Calculated properties

With GGA-PBEsol, we obtain for hexagonal tantalum diboride (TaB2) (space group P6/mmm) (constrained to the CrB2 lattice) a B_0 of 672 GPa. In the lab, TaB2 (AlB2-type hexagonal, P6/mmm) shows a bulk modulus of 336.3 GPa (powder, equation of state from high-pressure X-ray diffraction).
With MACE-MPA-0 (machine-learned potential), we obtain for tetragonal NiMnP (space group P4/nmm) a B_0 of 134 GPa.